DFT results

compound	symmetry	system	theory	remark	result	measured
ordered GeS0.25Se0.75	Pm, No. 6	uniaxial strain ∥ [100]: +2.4%	HSE06@PBE	-	theoretical band gap Eg 1.61 eV	GeS0.25Se0.75 (alloy, Pnma): band gap = 1.27 eV (nanostructure, diffuse reflectance)
4H-SiC	P6_3mc, No. 186	-	DFT (r2SCAN)	-	theoretical Eg (direct) 3.812 eV	SiC (cubic, F-43m): smallest direct gap = 6.0 eV (300 K)
CdZn5O6	P3m1	-0.5% biaxial strain in the (0001) plane	MACE-MPA-0 (machine-learned potential)	-	strain energy 0.370 meV atom⁻¹; half-trace of the in-plane stress tensor (compression negative) -0.911 GPa	-
Ga2AlSb3	P3m1, No. 156	-	PW91	-	volume per atom 29.9 Å³ per atom	-
cubic Sb2O3	-	-	DFT (LDA)	-	theoretical band gap Eg 3.13 eV	band gap = 4.2 eV (senarmontite)
NiCo2B	Pnma, No. 62	(001) biaxial strain, ε∥ = +2.25%, ε⊥ = 0	optB88-vdW	-	theoretical band gap Eg 0.00 eV	-
Li2MnO2	P-3m1, No. 164	uniaxial strain ∥ [0001]: +1.5%	HSE03	-	largest local spin magnetic moment μ_spin 4.538 μ_B	-
GaIn3Sb4	Amm2	+1.2% uniaxial strain along [010]	SevenNet-l3i5 (machine-learned potential)	-	strain energy 0.561 meV atom⁻¹; uniaxial stress (+ tensile, − compressive) 0.429 GPa	-
CoNiGe2	Pmc2_1, No. 26	-1% isotropic strain within the (100) plane	CHGNet 0.3.0 (machine-learned potential)	-	strain energy 0.696 meV atom⁻¹; half-trace of the in-plane stress tensor (compression negative) -0.786 GPa	-
Fe5Mn3	Cmmm, No. 65	-	DFT (PBE)	doubtful	electronic density of states near the Fermi level (within about 0.2 eV) 1.087 states/eV per atom; spin polarization ratio near the Fermi energy 25.27 %; largest local spin magnetic moment μ_spin 2.214 μ_B	-
K2NaAlF6	Fm-3m	+2% biaxial strain in the (111) plane	DFT (r2SCAN)	-	static dielectric constant 6.7	-
Ge2Si9C	P3m1, No. 156	+1.6% isotropic strain within the (0001) plane	PBE+D3	-	volume per atom 19.7 Å³ per atom	-
Mn2Pt3C	P4_332, No. 212	-	DFT (PBE)	-	net magnetic moment μ 0.00 Bohr magnetons per atom	-
Al3GaN4	Pm-3m	at 9 GPa	PET-OMat-S (machine-learned potential)	-	volume per atom 8.5 Å³ per atom	-
SnBiScTe4	R3m	-	rev-vdW-DF2	-	hole conductivity effective mass (directional harmonic mean) 0.279 m0	-
BN	P-6m2, No. 187	[1-100], [0001] shear strain component = +2.25%	rev-vdW-DF2	doubtful: differences from other cells or methods may come from unequal k-meshes, smearings or other settings	softest optical mode frequency at q = 0 (negative if unstable) 49.34 cm-1	-
Au2Ag3Cu3	P4mm	-	EAM (force field)	-	volume per atom 15.2 Å³ per atom	-
Ag3SI	R3	-	DFT (r2SCAN)	-	electron effective mass m* 0.19 m0	-
Ge3SiO8	P2/m	+1% biaxial strain in the (100) plane	DFT (r2SCAN)	-	hole conductivity effective mass (directional harmonic mean) 1.322 m0; strain energy 2.460 meV atom⁻¹; half-trace of the in-plane stress tensor (compression negative) 4.765 GPa	-
Fe5Co2Pt2Pd	P4/mmm, No. 123	-	DFT (r2SCAN)	-	net magnetic moment μ 1.97 Bohr magnetons per atom	-
VFe4	Fmmm, No. 69	-	PET-OMat-S (machine-learned potential)	-	volume per atom 11.6 Å³ per atom	-
HfCrCSi	R3m, No. 160	-	DFT (PBEsol)	-	volume per atom 12.8 Å³ per atom	-
hcp Cu	P63/mmc	started as P-3m1	PET-MAD-S 1.6 (machine-learned potential)	-	volume per atom 11.5 Å³ per atom	Cu (Fm-3m): volume = 11.49 Å³/atom (180 K, diffraction)
HfSn3O8	P-42m, No. 111	at 2 GPa	HSE06@PBE	-	theoretical band gap Eg 3.46 eV	-
Fe2CoNi	P4/mmm, No. 123	-	DFT (PBEsol)	-	volume per atom 10.8 Å³ per atom	-
GaAl4BN6	P3m1, No. 156	-	SevenNet-0 (machine-learned potential)	-	volume per atom 10.0 Å³ per atom	-
alpha-NaAsF6	-	-	GW (G0W0@PBE)	-	theoretical band gap Eg 10.47 eV	-
RbNaO	P4/nmm, No. 129	-	HSE06@PBE	-	theoretical Eg (direct) 2.297 eV	-
VC	P-6m2, No. 187	-	DFT (PBEsol)	-	electronic density of states near the Fermi level (within about 0.2 eV) 0.880 states/eV per atom; Fermi-surface average of vF 2.580 10⁵ m/s; spin polarization ratio near the Fermi energy -10.78 %; largest local spin magnetic moment μ_spin 0.474 μ_B	-
ordered MgI1.25Br0.75	-	isolated sheet, strained +3% along both in-plane axes	PET-OMAD-S (machine-learned potential)	-	strain energy 9.357 meV atom⁻¹; mean in-plane stress (σxx + σyy)/2 (negative in compression) 1.006 N/m	-
ZrPtGe	F-43m, No. 216	-	DFT (PBE)	without LO-TO splitting	highest Γ-point phonon frequency 206 cm-1	-
HfCu	R-3m, No. 166	-	PET-OMAD-S (machine-learned potential)	without LO-TO splitting	highest Γ-point phonon frequency 192 cm-1	-